When monoclinic ordered WS₀.₅Se₁.₅ [C2/m] is calculated with r2SCAN+D3(BJ), the lattice constant a is 26.49 Å, the lattice constant b is 3.266 Å, the lattice constant c is 5.654 Å, the density is 8.836 g/cm³, the mean distance to the nearest neighbour is 2.467 Å and the β of the conventional cell is 101.9 °.
When Zn [Cmcm] is calculated with DFT-PBEsol, the lattice constant a is 2.589 Å, the lattice constant b is 4.512 Å, the lattice constant c is 4.890 Å, the density is 7.604 g/cm³, the mean distance to the nearest neighbour is 2.589 Å and the mean distance from Zn to its 12 nearest neighbours is 2.732 Å. In the lab, Zn (hexagonal close-packed, P63/mmc) shows a density of 7.14 g/cm³.
When TiTaSi2 [Immm] is calculated with DFT-PBE, the lattice constant a is 3.571 Å, the lattice constant b is 4.553 Å, the lattice constant c is 7.520 Å, the density is 7.740 g/cm³, the mean distance to the nearest neighbour is 2.580 Å and the shortest distance between two atoms is 2.566 Å.
When an In substitutional on Hf (InHf) in tetragonal ordered Hf₀.₂₅Zr₀.₇₅O₂ [P4̄m2] (1 in 4) is calculated with DFT-PBE, the lattice constant a is 3.625 Å, the lattice constant c is 10.56 Å, the mean distance from the doped site to its 4 nearest neighbours is 2.136 Å and the change in volume per atom is 0.952 %.
When Mn substituting for Cu (next to 2 Al, 4 Co and 8 Cu) in CoCu2Al [P4mm] (1 in 16) is calculated with DFT-PBEsol, the lattice constant a is 2.894 Å, the lattice constant c is 5.517 Å, the mean distance from the doped site to its 14 nearest neighbours is 2.631 Å and the change in volume per atom is 0.485 %.
We ran rev-vdW-DF2 on a Sn substitutional on Mo (SnMo) (site 2 of 4) in trigonal ordered MoS₀.₂₅Te₁.₇₅ [P3m1] (1 in 12) and found that its lattice constant a is 3.554 Å, its lattice constant c is 27.40 Å, its mean distance from the doped site to its 6 nearest neighbours is 2.868 Å and its change in volume per atom is 2.877 %.
We ran DFT-PBE on an As substitutional on P (AsP) (site 1 of 5) in monoclinic ordered In₀.₈Al₀.₂P [Cm] (1 in 15) and found that its lattice constant a is 7.191 Å, its lattice constant b is 4.152 Å, its lattice constant c is 17.13 Å, its mean distance from the doped site to its 4 nearest neighbours is 2.626 Å and its change in volume per atom is 0.740 %.
We ran DFT-PBEsol on hexagonal Mg1 S1 [P6₃mc] and found that its lattice constant a is 4.001 Å and its lattice constant c is 26.01 Å.
We ran DFT-PBE on orthorhombic Hf2 N3 Ti1 [Immm] and found that its lattice constant a is 3.158 Å, its lattice constant b is 4.454 Å and its lattice constant c is 9.453 Å.
We ran DFT-PBE on hexagonal As1 Pt1 Sr1 [P6₃/mmc] and found that its lattice constant a is 4.292 Å and its lattice constant c is 9.101 Å. Measurements on it find a = 4.245, c = 8.951 Å (single crystal, 298 K, single-crystal X-ray diffraction).
We ran DFT-PBEsol on a Ti substitutional on Hf (TiHf) in monoclinic Al3 Hf1 [C2/m] (1 in 8) and found that its lattice constant a is 5.591 Å, its lattice constant b is 5.592 Å, its lattice constant c is 8.955 Å, its mean distance from the doped site to its 12 nearest neighbours is 2.839 Å and its change in volume per atom is -0.936 %.
We ran DFT-PBE on SrCa2F6 [Immm] and found that its lattice constant a is 3.986 Å, its lattice constant b is 5.637 Å, its lattice constant c is 11.90 Å, its density is 3.500 g/cm³, its mean distance to the nearest neighbour is 2.404 Å and its shortest distance between two atoms is 2.389 Å.